First-principles data

Calculations on PdNiGeSi (Pmn2₁) (+4.5% biaxial strain in the (001) plane) with PBE yield a cell volume per atom of 15.0 A^3/atom. Calculations on Sn2SSe (Pmm2) with PET-OMat-S (machine-learned potential) yield a cell volume per atom of 26.8 A^3/atom. With CHGNet 0.3.0 (machine-learned potential), we obtain for Ti₂MnFe (P4/mmm) a cell volume per atom of 13.1 A^3/atom. With MACE-MPA-0 (machine-learned potential), we obtain for Y₂MgSe₄ (Fd3̄m) a cell volume per atom of 28.8 A^3/atom. Calculations on ScNbO₄ (P4̄m2) (at 6 GPa) with PBEsol yield a cell volume per atom of 10.1 A^3/atom. Calculations on GeC3O8 (C2) with r2SCAN yield a cell volume per atom of 8.9 A^3/atom. Calculations on ordered Ga₀.₅Al₀.₅N (Pmn2₁) (-1.5% biaxial strain in the (100) plane) with PBEsol yield a cell volume per atom of 10.7 A^3/atom. With PET-MAD-S 1.6 (machine-learned potential), we obtain for Sr₄ZrTi₃O₁₂ (Pmmm) a cell volume per atom of 12.5 A^3/atom. With PBE, we obtain for Mn6IrFeN2 (Fm-3m) a cell volume per atom of 10.5 A^3/atom. Calculations on RuCo₂Pd (P4/mmm) with PBEsol (remark: doubtful) yield a cell volume per atom of 12.4 A^3/atom. Calculations on ordered AlSb₀.₂₅As₀.₇₅ (P4̄3m) with PET-OMat-S+D3(BJ) (machine-learned potential) yield a cell volume per atom of 24.3 A^3/atom. With SevenNet-l3i5 (machine-learned potential), we obtain for Li₂TaNbO₆ (R3̄) (+0.75% uniaxial strain along [1-100]) a cell volume per atom of 11.1 A^3/atom. Calculations on In₂B₂N₃Sb (Amm2) with PBE (remark: doubtful) yield a cell volume per atom of 22.2 A^3/atom. Calculations on Hf₅Nb₃C₈ (P4/mmm) (+0.75% biaxial strain in the (100) plane) with PET-MAD-S 1.6 (machine-learned potential) yield a cell volume per atom of 12.1 A^3/atom. With Tersoff (force field), we obtain for Ge3Si11 (R3m) (+1% uniaxial strain along [0001]) a cell volume per atom of 20.7 A^3/atom. Calculations on La2Zr2O7 (Fd-3m) with PBEsol yield a cell volume per atom of 14.1 A^3/atom. Measurements on La2Zr2O7 (Fd-3m) find a volume of 14.35 Å³/atom (diffraction). With PET-OMAD-S (machine-learned potential), we obtain for MgZn5O6 (P-4m2) (-0.75% uniaxial strain along [100]) a cell volume per atom of 11.8 A^3/atom. With PBEsol, we obtain for ScInGa₂O₆ (P3̄m1) a cell volume per atom of 11.2 A^3/atom. With PET-MAD-S 1.6 (machine-learned potential), we obtain for ordered SnS₀.₅Te₀.₅ (Cm) (-3% uniaxial strain along [100]) a cell volume per atom of 28.8 A^3/atom. With PBE, we obtain for Y2HfNbO7 (Cm) a cell volume per atom of 13.8 A^3/atom. With GFN1-xTB (tight binding), we obtain for ordered PbS₀.₂Te₀.₈ (I4/mmm) (-1.5% biaxial strain in the (001) plane) a cell volume per atom of 27.9 A^3/atom. With PBEsol, we obtain for ordered RuGe₀.₅Si₀.₅ (P2₁) a cell volume per atom of 13.5 A^3/atom. With PET-OMAD-S (machine-learned potential), we obtain for ordered Ge₀.₃Si₀.₇ (R3m) (-1% biaxial strain in the (0001) plane) a cell volume per atom of 20.5 A^3/atom. With r2SCAN, we obtain for In₂AlSb₃ (P3m1) a cell volume per atom of 33.2 A^3/atom.